Simulation summary

| compound | symmetry | system | measured | method | result |
|---|---|---|---|---|---|
| rock-salt HfC | Fm-3m | at 8 GPa | - | PBE+SOC | DOS within ~0.2 eV of EF 0.130 states/eV per atom |
| Sc2Co | I4/mcm | - | - | r²SCAN | product of resistivity and electron mean free path along the c direction 24.29 10⁻¹⁶ Ω m² |
| 2H-Ag | - | - | Ag (Fm-3m): plasma energy = 9.2 eV (Drude plasma energy), plasma energy = 8.81 eV, plasma energy = 9.17 eV (Drude fit to measured dielectric function) | r²SCAN | DOS within ~0.2 eV of EF 0.265 states/eV per atom; average Fermi velocity 14.28 10⁵ m/s; direction-averaged Drude plasma frequency 9.278 eV; intraband plasma energy for polarisation parallel to the basal plane 9.308 eV; free-carrier plasma energy in the c direction 9.218 eV; directionally averaged resistivity–mean free path product 8.452 10⁻¹⁶ Ω m² |
| InBN2 | P-4m2 | - | - | LDA | mean atomic volume 10 Å³/atom |
| ordered Ti0.5Zr0.5C | I4_1/amd | - | - | GGA-PBEsol | mean atomic volume 11 Å³/atom |
| double perovskite Ba2InTaO6 | - | - | - | HSEsol | calculated minimum direct energy gap 5.806 eV |
| V3CdN | Pm-3m | on the lattice of Ni3CdN | - | GGA-PBEsol | calculated energy gap 0.0 eV |
| Heusler YAu2In | Fm-3m | - | volume = 20.58 Å³/atom (diffraction) | LDA | mean atomic volume 20 Å³/atom |
| AgCuIn | F-43m | - | - | GGA-PBE | DOS within ~0.2 eV of EF 0.395 states/eV per atom; average Fermi velocity 11.29 10⁵ m/s |
| Ti3AlC | Pm-3m | - | - | r2SCAN+rVV10 | mean atomic volume 14 Å³/atom |
| A15 V3Au | Pm-3n | - | - | PET-OMAD-S (machine-learned potential) | isotropic shear modulus μ (Hill approximation) 69.85 GPa; Young's modulus (Voigt–Reuss–Hill average) 187.2 GPa; C11 339.5 GPa; C12 123.2 GPa; C44 51.75 GPa; VRH Poisson's ratio 0.340 |
| K2NaScF6 | Fm-3m | on the lattice of K2NaAlF6 | - | GGA-PBEsol | bulk modulus K 83 GPa |